First-principles data

Crystal, Space group, System, Method, Remark, Result, experiment
Ti2PbSnO6, "I4mm, no. 107", -, PBEsol, doubtful: two programs disagree under PBEsol, Poisson's ratio (Hill average) 0.267; longitudinal speed of sound in a polycrystal 4.363 km/s; transverse speed of sound in a polycrystal 2.459 km/s; elastic Debye temperature 346.9 K, -
NiMnCo2B2, "Fmm2, no. 42", -, r²SCAN+rVV10, -, density of states within about 0.2 eV of the Fermi level 0.297 states/eV per atom; spin polarisation near the Fermi level -26.98 %; largest spin moment on one atom 3.157 μB, -
Y3Sc2InN6, C2/m, +1.2% uniaxial strain along [010], r2SCAN, -, theoretical smallest direct gap 1.081 eV, -
AlY3, "Pm-3m, no. 221", -, r2SCAN, -, volume 27.4 Å³/atom, -
PtIrScMg, "F-43m, no. 216", -, r2SCAN, -, lattice constant a 6.353 Å; density 11.83 g/cm³; mean distance to the nearest neighbour 2.751 Å, -
W4S5Se3, P3m1, at 1.5 GPa, HSE06+D3(BJ), -, volume 17.2 Å³/atom, -
Cd3ZnS2Te2, "Fmm2, no. 42", -, PBEsol, -, mean electron effective mass 0.07 m_e, -
ScSe, P63/mmc, -, r2SCAN, -, resistivity from phonons at 300 K (in the basal plane) 52.30 μΩ cm; resistivity from phonons at 300 K (along c) 126.5 μΩ cm; electron-phonon coupling constant λ 0.328; electrons' mean free path at 300 K 5.144 nm, -
ZrGe4SiN8, "R3m, no. 160", -, PBEsol, -, lowest optical phonon at the zone centre (negative if imaginary) 88.67 cm⁻¹; mean electronic relative permittivity 7.747; mean lattice thermal conductivity at 300 K 7.791 W/(m K); lattice thermal conductivity across the c axis at 300 K 7.454 W/(m K); lattice thermal conductivity along the c axis at 300 K 8.465 W/(m K); mean lattice thermal conductivity at 300 K with a single isotope of each element 7.923 W/(m K), -
AgMg3Ba2, "R-3m, no. 166", -, HSE03+SOC, -, theoretical band gap 0.00 eV, -
CoHf3, "P4/mmm, no. 123", -, HSE06, -, volume 18.9 Å³/atom, -
TaAs, "I41md, no. 109", -, MACE-MPA-0 (machine-learned potential), -, volume 17.5 Å³/atom, -
layered hexagonal MoMgN2, -, -0.8% [11-20] uniaxial strain, PBEsol, without LO-TO splitting, highest zone-center phonon frequency 784 cm-1, -
AsFCl2, "Cm, no. 8", -, LDA, doubtful: it relaxed to a cell whose proportions differ from the given one's by over 8%, formation energy -1.31 eV/atom, -
Sn3ZrS7Se, "P3m1, no. 156", -, rVV10, -, elastic constant C13 15.05 GPa; elastic constant C33 35.03 GPa; elastic constant C44 9.57 GPa; Poisson's ratio (Hill average) 0.259, -
ZnRh2Ru, "I-4m2, no. 119", -, r2SCAN, -, "density of states within about 0.2 eV of the Fermi level 0.954 states/eV per atom; mean Fermi velocity 3.473 10⁵ m/s; Drude plasma energy (along c) 3.671 eV; resistivity times mean free path, ρλ (mean over directions) 7.494 10⁻¹⁶ Ω m²; resistivity times mean free path, ρλ (in the basal plane) 6.384 10⁻¹⁶ Ω m²; resistivity times mean free path, ρλ (along c) 11.49 10⁻¹⁶ Ω m²", -
B2PAs, P-4m2, at 12 GPa, GFN1-xTB (tight binding), -, theoretical smallest direct gap 1.473 eV, -
Mg6GeO8, "Fm-3m, no. 225", "-4.5% (001) biaxial strain, out-of-plane dimension fixed", rigid-ion Morse (force field), -, "energy relative to the unstrained cell 52.77 meV/atom; mean in-plane stress, positive in tension -21.23 GPa", -
InPtNb3Hf, "P1, no. 1", -, PET-MAD-S 1.6 (machine-learned potential), without LO-TO splitting, highest zone-center phonon frequency 220 cm-1, -
cubic BN, -, "+2% uniaxial deformation along [001], cell otherwise fixed", PBEsol, -, static dielectric constant 7.0, "unstrained BN (zincblende, F-43m): static permittivity 7.1"
Sr4SSe3, Pmmm, -, r²SCAN+D3(BJ)-ATM, -, formation energy -2.44 eV/atom, -
SrCuO2, Cmcm, -, BLYP, -, density of states within about 0.2 eV of the Fermi level 0.174 states/eV per atom, -
Zr2AgSi, P4/mmm, -, r²SCAN+rVV10, -, formation energy -0.33 eV/atom, -
InCu4Sc, "F-43m, no. 216", -, r²SCAN+rVV10, -, volume 14.2 Å³/atom, -
Zr2CSb, "R-3m, no. 166", -, PBEsol, -, formation energy -0.82 eV/atom, -
A15 IrNb3, -, -, r2SCAN, -, volume 17.0 Å³/atom, volume 16.92 Å³/atom (diffraction)
Tl2SiSe3, "P-1, no. 2", (001) plane strained biaxially by -0.8%, PBEsol, -, theoretical band gap 1.21 eV, unstrained Tl2SiSe3 (phase not stated): band gap 2.1 eV
Ca2CN2BrI, Cm, -, LAK, -, formation energy -1.58 eV/atom, -
Nb2GeC MAX phase, P63/mmc, on the lattice of Nb2AuC, r2SCAN, -, density of states within about 0.2 eV of the Fermi level 0.482 states/eV per atom, -
SbNO, "Cc, no. 9", -, PBEsol, -, volume 20.1 Å³/atom, -
Co2EuGe2, "I4/mmm, no. 139", -, HSEsol, -, density of states within about 0.2 eV of the Fermi level 0.266 states/eV per atom; spin polarisation near the Fermi level 20.51 %; largest spin moment on one atom 6.912 μB, -
Al2Ga3P2Sb3, "R3m, no. 160", "[11-20], [1-100] shear strain component = +6.75%", PET-OMat-S (machine-learned potential), -, energy relative to the unstrained cell 12.68 meV/atom; shear stress 2.312 GPa, -